DFT results

At the r2SCAN+rVV10 level, a (10-14) slab of rhombohedral Th2C (No. 166) shows a WF of 3.08 eV. At the HSE level, monoclinic Cu2Al2Se3S (No. 5) shows an atomic volume of 21.1 A^3/atom. At the r²SCAN level, the (011) surface of orthorhombic NiGe (Pnma) (remark: on (011), S next to Ge and Ni, H to Ge) shows an energy of dissociatively adsorbed H2S with adjacent fragments, using the r²SCAN functional of -0.98 eV. At the r²SCAN level, monoclinic Gd2SiO5 (No. 14) shows a crystal elongation from the Wulff construction of 1.07, a flatness of the equilibrium crystal habit of 1.16, a percentage of total facet area from the dominant form in the equilibrium morphology of 30 %, a weighted surface energy of the Wulff shape of 0.95 J m-2, an energy of formation of a 5 nm nanocrystal of -3.464 eV per atom and a sphericity of the equilibrium crystal shape of 0.87. At the r²SCAN level, tetragonal W2Ru5GeB2 (No. 127) shows a bulk modulus K of 320 GPa. According to r2SCAN+U, a neutral missing oxygen atom in orthorhombic NiAlO(AsO4) (No. 62) (at the O-rich extreme) has a formation energy of 2.67 eV. According to HSE, cubic Ge3N4 (No. 220) has a net magnetic moment μ of 0.00 μ_B/atom. According to HSE, monoclinic KScSe2 (No. 15) has an E_f of -1.67 eV per atom. According to r²SCAN, orthorhombic BaSc8As4Se6 (No. 63) has a surface energy for the energetically favored orientation and termination of 0.44 J m-2 and a WF of the most easily formed facet in its most stable termination of 4.38 eV. According to r²SCAN, a (311) slab of cubic HgAl2O4 (No. 227) has a surface energy per unit area of 1.10 J m-2. At the r²SCAN level, cubic Cu7Al (No. 225) shows a density of 8.32 g/cm^3, a decomposition energy (negative if stable) of 9 meV per atom, a cohesive energy Ec of 3.95 eV per atom and a total density of states (TDOS) at EF of 0.25 per eV per atom. According to r²SCAN, orthorhombic Cs2NiPt3Ge4 (No. 21) has a net magnetic moment μ of 0.00 μ_B/atom. According to r²SCAN, Ga2(CN2)3 (R-3c) has a net magnetic moment μ of 0.00 μ_B/atom. At the r2SCAN+rVV10 level, monoclinic K4SnS4 (No. 4) (nonmagnetic calculation) shows an E_f of -1.24 eV per atom. At the r2SCAN+rVV10 level, a (100) slab of orthorhombic BiIn2O3ClF2 (No. 57) shows an E_vac − E_VBM of 7.75 eV. At the r²SCAN level, wurtz-stannite Cu2MgSiSe4 shows a net magnetic moment μ of 0.00 μ_B/atom. According to r²SCAN, trigonal Ti3Ga2N2 (No. 164) (nonmagnetic calculation) has a density of 5.76 g/cm^3, a cohesive energy Ec of 5.48 eV per atom and a total density of states (TDOS) at EF of 0.523 per eV per atom. According to GGA-PBEsol, tetragonal Mn2Fe3Sb4 (No. 84) has a bulk modulus K of 79 GPa. At the r2SCAN+D4 level, trigonal BiSe (No. 164) shows an E_f of -0.30 eV per atom. According to r²SCAN, CsTh6Zn2Al7Si7As2 (P-6m2) (no spin) has an E_f of -0.54 eV per atom. At the HSE level, Sc2WO6 (P321) shows an E_f of -3.05 eV per atom. At the r²SCAN level, tetragonal Li2MgGeS4 (No. 82) shows an E_f of -1.20 eV per atom. At the r²SCAN level, the (210) surface of Ba3BiN (Pm-3m) (remark: perhaps lowered by a distortion) shows a surface energy per unit area of 0.51 J m-2. According to r²SCAN, Ba2Cu2ThSe5 (C2/m) has a bulk modulus K of 46 GPa. According to r2SCAN+rVV10, rhombohedral Ca3Y3ScAl6Sn3O24 (No. 167) has a bulk modulus K of 158 GPa. According to HSE, K2ZnSe2 (Ibam) has a theoretical smallest valence-to-conduction band separation at the same k-point of 3.30 eV and a theoretical Eg^SOC of 3.18 eV. Measurements on it find a band gap of 3.4 eV (powder, diffuse reflectance). At the r²SCAN level, a (11-2) slab of monoclinic Hf5TaC4 (No. 12) shows a surface energy per unit area of 1.87 J m-2. At the r²SCAN level, rhombohedral RbHf3TiN5 (No. 160) shows a density of 9.57 g/cm^3, a decomposition energy (negative if stable) of 49 meV per atom, a cohesive energy Ec of 6.50 eV per atom and a total density of states (TDOS) at EF of 0.16 per eV per atom. According to r2SCAN+rVV10, trigonal Ge(SeO4)2 (No. 147) has a G-modulus of 36 GPa and a Young's modulus E of 84 GPa. According to r2SCANh, tetragonal Sr7PtSn8O24 (No. 99) (remark: without LO-TO splitting) has a highest optical phonon frequency at Γ of 783 cm⁻¹. At the HSE level, monoclinic Pd6AsS (No. 11) shows a density of 10.11 g/cm^3 and a decomposition energy (negative if stable) of 46 meV per atom. At the r²SCAN level, cubic Ti6Pd16Si7 (No. 225) shows a bulk modulus K of 191 GPa.